When Ag2CdSiS2Se2 [C2] ((001) plane strained biaxially by -1.6%) is calculated with r2SCAN, the computed smallest direct gap is 1.218 eV. When GeCO4 [I-4] is calculated with HSE06, the elastic constant C33 is 116.1 GPa, the elastic constant C44 is 54.02 GPa, the Poisson's ratio (Hill average) is 0.228, the longitudinal speed of sound in a polycrystal is 5.795 km/s, the transverse speed of sound in a polycrystal is 3.441 km/s and the elastic Debye temperature is 508.3 K. When BeHg2ZnTe4 [P-4m2] is calculated with PBEsol, the hole mass (harmonic mean over directions) is 0.091 m_e, the shear modulus (Hill average) is 20.02 GPa, the Young's modulus (Hill average) is 52.74 GPa, the elastic constant C11 is 77.81 GPa and the elastic constant C12 is 25.46 GPa. We ran PET-OMAD-S (machine-learned potential) on LuRbO2 [R-3m] and found that its volume is 18.3 Å³/atom. In the lab, it shows a volume of 15.98 Å³/atom (diffraction). We ran SG4 on RbAlBiH [P3m1] (remark: doubtful) and found that its mean electronic relative permittivity is 11.74 and its long-wavelength refractive index (mean over directions) is 3.427. We ran PBE0@PBE on LaLuAl2O6 [Imm2] and found that its computed band gap is 7.11 eV. When Ta2NbSbO10 [Pm] is calculated with PBEsol, the volume is 16.5 Å³/atom. We ran EAM (force field) on PtAg3 [I4/mmm] and found that its bulk modulus is 146 GPa. When Cu4CdHgSn2Se4Te4 [Amm2] is calculated with PET-OMat-S (machine-learned potential), the lowest optical phonon at the zone centre (negative if imaginary) is 29.09 cm⁻¹. We ran PET-OMat-S (machine-learned potential) on Fe6Sc2N [P4/mmm] and found that its bulk modulus is 125 GPa. When TaTiIr10 [Pmmm] is calculated with PBEsol+SOC, the density of states within about 0.4 eV of the Fermi level is 0.769 states/eV per atom. When Sc3AsSeS [Imm2] (-0.5% biaxial strain in the (001) plane) is calculated with SevenNet-0 (machine-learned potential), the volume is 19.7 Å³/atom.